## trigonal Tb2O2S (P-3m1)
DFT (r2SCAN) results
ΔE_f: -3.38 eV atom⁻¹
measured: formation enthalpy = -1763 kJ/mol (powder, average of compiled experimental values)

## tetragonal NiMgGe (P4/nmm)
DFT-LDA results
remark: doubtful: it includes the strain energy of another functional's geometry
ΔE_f: -0.38 eV atom⁻¹

## Pd2AuIn3 (P-3m1)
r2SCAN+rVV10 results
ΔE_f: -0.43 eV atom⁻¹

## monoclinic TiVSi2 (P2/m)
TM results
ΔE_f: -0.56 eV atom⁻¹

## orthorhombic KLaSn2O6 (Imm2)
MACE-MPA-0+D3(BJ) (machine-learned potential) results
ΔE_f: -2.37 eV atom⁻¹

## cubic AgNiP (F-43m)
OFR2 results
ΔE_f: 0.07 eV atom⁻¹

## monoclinic LaYTl2Te4 (P2/m)
DFT-LDA results
remark: doubtful: it includes the strain energy of another functional's geometry
ΔE_f: -1.01 eV atom⁻¹

## Zr2GaC MAX phase
PET-OMat-S (machine-learned potential) results
ΔE_f: -0.77 eV atom⁻¹